Simulation summary

At the HSE06 hybrid DFT level, Sr3ScMoO6 (R-3c) shows a calculated band gap of 2.4 eV.
At the r2SCAN meta-GGA level, CaPd<sub>5</sub>C<sub>3</sub> (#143) shows a density of 7.96 g cm⁻³, an energy relative to the most stable decomposition products of 71 meV per atom and a density of states at the Fermi level of 0.72 per eV per atom.
According to r2SCAN meta-GGA, Mo2Mn2C (Fd-3m) has a largest site-resolved magnetic moment of 3.36 μ_B, a net magnetization of 0.42 T and an absolute spin polarisation at the Fermi level of 5 %.
At the optB86b-vdW level, MgZnScAlS<sub>5</sub> (#156) shows a net magnetic moment μ of 0.0 μB/atom.
At the r2SCAN+rVV10 level, V<sub>3</sub>As<sub>2</sub>Se<sub>3</sub> (#194) shows a formation energy per atom of -0.6 eV atom⁻¹.
At the r2SCAN meta-GGA level, Mn<sub>5</sub>Al<sub>2</sub>Si<sub>3</sub> (#129) shows a largest site-resolved magnetic moment of 3.81 μ_B, a net magnetization of 0.00 T, an absolute spin polarisation at the Fermi level of 2 % and an energy change from FM to the most stable non-FM ordering of -30 meV per magnetic atom.
According to r2SCAN meta-GGA, CaYCo<sub>2</sub>C<sub>2</sub> (#115) has a shear modulus G of 59 GPa and an E of 149 GPa.
At the r2SCAN meta-GGA level, MgMo<sub>2</sub>O<sub>4</sub> (#119) shows a shear modulus G of 67 GPa and an E of 177 GPa.
According to r2SCAN meta-GGA, β-LiUO<sub>2</sub>(AsO<sub>4</sub>) has a density of 5.29 g cm⁻³, an energy relative to the most stable decomposition products of -7 meV per atom and a cohesive energy per atom of 5.41 eV atom⁻¹.
According to r2SCAN meta-GGA, La<sub>2</sub>Rh<sub>3</sub>C<sub>2</sub> (#194) has a density of 9.13 g cm⁻³, an energy relative to the most stable decomposition products of 218 meV per atom, a cohesive energy per atom of 5.98 eV atom⁻¹ and a density of states at the Fermi level of 0.61 per eV per atom.
At the r2SCAN meta-GGA level, FePt<sub>2</sub>Cr<sub>2</sub>Te<sub>4</sub> (#156) shows a shear modulus G of 12 GPa and an E of 31 GPa.
At the r2SCAN meta-GGA level, NaHgP (#194) shows a net magnetic moment μ of 0.0 μB/atom.
At the LDA+U level, NiFe<sub>2</sub>O<sub>4</sub> (#12) shows a spin-spiral twist rate from the generalised Bloch theorem of 173 ° per nm.
At the r2SCAN meta-GGA level, MgAlNbWN<sub>4</sub> (#51) shows a bulk modulus B<sub>0</sub> of 294 GPa.
At the r2SCAN+rVV10 level, Sn<sub>2</sub>(PO<sub>4</sub>)F (#14) (NSP calculation) shows a density of 4.38 g cm⁻³ and a cohesive energy per atom of 4.93 eV atom⁻¹.
In experiments on CuMn2O4 (Fd-3m), the volume is 10.25 Å³/atom (diffraction). At the r2SCAN+U level, CuMn2O4 (P21/c) shows a V/N of 11 Å3/atom.